Calculated properties

We ran DFT-LDA on Ge2SbBiTe5 [P3m1] (remark: doubtful: it includes the strain energy of another functional's geometry) and found that its formation energy from the elements is -0.11 eV atom⁻¹.
We ran r²SCAN on SrPtZnGa [R3m] (remark: doubtful: it includes the strain energy of another functional's geometry) and found that its formation energy from the elements is -0.70 eV atom⁻¹.
We ran PET-MAD-S 1.6+D3(BJ) (machine-learned potential) on BiF3 [P63/mmc] and found that its formation energy from the elements is -2.63 eV atom⁻¹. As measured, BiF3 (phase not stated) has a formation enthalpy of -887 kJ/mol (298 K).
We ran PBE+U on NiGaBO4 [Pnma] and found that its formation energy from the elements is -2.18 eV atom⁻¹.
We ran GGA-PBEsol on CoNi3Ag2Sn2 [Pm] and found that its formation energy from the elements is 0.09 eV atom⁻¹.
We ran rev-vdW-DF2 on SnGeSeTe [Pmn21] and found that its formation energy from the elements is -0.27 eV atom⁻¹.
When MgCd3Se2Te2 [P3m1] is calculated with PBE+D3 (remark: doubtful: it includes the strain energy of another functional's geometry), the formation energy from the elements is -0.62 eV atom⁻¹.
When titanium orthosilicate [I-4] is calculated with rSCAN (remark: doubtful: it includes the strain energy of another functional's geometry), the formation energy from the elements is -3.12 eV atom⁻¹.
We ran GGA-PBEsol on rhombohedral yttrium oxyfluoride (initial structure: C2/m) and found that its formation energy from the elements is -3.96 eV atom⁻¹. In the lab, it shows a formation enthalpy of -1235 kJ/mol (powder, 298 K, oxide melt drop solution calorimetry).
When Mo4AlSe8 [F-43m] is calculated with GGA-PBE (remark: doubtful: it includes the strain energy of another functional's geometry), the formation energy from the elements is -0.60 eV atom⁻¹.
When PtPb4C4Sn [P3m1] is calculated with r²SCAN, the formation energy from the elements is 1.07 eV atom⁻¹.
When Y4AsPSe3 [P-6m2] is calculated with r²SCAN, the formation energy from the elements is -1.66 eV atom⁻¹.
When VNbO4 [P-42_1m] is calculated with PW91 (remark: doubtful: it includes the strain energy of another functional's geometry), the formation energy from the elements is -2.61 eV atom⁻¹.
We ran GGA-PBEsol on PtHgIn [P3m1] (P3m1 order with 33% unlike pairs) and found that its formation energy from the elements is -0.23 eV atom⁻¹.
When hexagonal pentatitanium trisilicide is calculated with GGA-PBE (remark: doubtful: it includes the strain energy of another functional's geometry), the formation energy from the elements is -0.76 eV atom⁻¹. When it is measured, the formation enthalpy is -590 kJ/mol (direct reaction calorimetry).
When PbGe7 [P3m1] is calculated with GGA-PBEsol, the formation energy from the elements is 0.11 eV atom⁻¹.
When VRe2Sn [Ama2] is calculated with r²SCAN (remark: doubtful: it includes the strain energy of another functional's geometry), the formation energy from the elements is 0.23 eV atom⁻¹.
When tellurobismuthite (bismuth telluride) is calculated with LAK (remark: doubtful: it includes the strain energy of another functional's geometry), the formation energy from the elements is 0.14 eV atom⁻¹. When it is measured, the formation enthalpy is -79.21 kJ/mol (powder, 298 K, EMF of concentration cells).
We ran GGA-PBE on La5Fe3Al2 [I2_13] and found that its formation energy from the elements is -0.10 eV atom⁻¹.
When gamma-TiCu [P4/nmm] is calculated with SevenNet-0 (machine-learned potential), the formation energy from the elements is -0.17 eV atom⁻¹. As measured, it has a formation enthalpy of -0.1153 eV/atom (calorimetry).
When CaZrIr6Si4 [P6/mmm] is calculated with GGA-PBEsol, the formation energy from the elements is -0.76 eV atom⁻¹.
We ran GGA-PBEsol on PbTi2SnO6 [P4/mmm] and found that its formation energy from the elements is -2.36 eV atom⁻¹.
We ran PET-OMat-S (machine-learned potential) on magnesium silicon phosphide [Pna2_1] and found that its formation energy from the elements is -0.43 eV atom⁻¹.
We ran DFT-LDA on Li4Cd2CS2 [P4/mmm] (remark: doubtful: it includes the strain energy of another functional's geometry) and found that its formation energy from the elements is -0.35 eV atom⁻¹.
We ran GGA-PBE on ordered MnSe0.5Te0.5 [P3m1] (remark: not the ground state) and found that its formation energy from the elements is -0.20 eV atom⁻¹.
When Eu5Zn5In [P-6m2] is calculated with PBE+U, the formation energy from the elements is -0.27 eV atom⁻¹.
When CoAgSi2 [Pmn2_1] is calculated with DFT-LDA (remark: doubtful: it includes the strain energy of another functional's geometry), the formation energy from the elements is -0.07 eV atom⁻¹.
We ran WC on MgHgF3 [Pm-3m] and found that its formation energy from the elements is -2.53 eV atom⁻¹.
When La2Mn3AuSi4 [P-4m2] is calculated with DFT-LDA, the formation energy from the elements is -0.53 eV atom⁻¹.
When InScO3 [R3m] is calculated with DFT-LDA (remark: doubtful: it includes the strain energy of another functional's geometry), the formation energy from the elements is -2.82 eV atom⁻¹.
We ran TPSS on BaPbRu2O6 [Imm2] (remark: doubtful: it includes the strain energy of another functional's geometry) and found that its formation energy from the elements is -1.40 eV atom⁻¹.
We ran vdW-DF-C09 on Zn2Ga2S5 [P-3m1] and found that its formation energy from the elements is -0.85 eV atom⁻¹.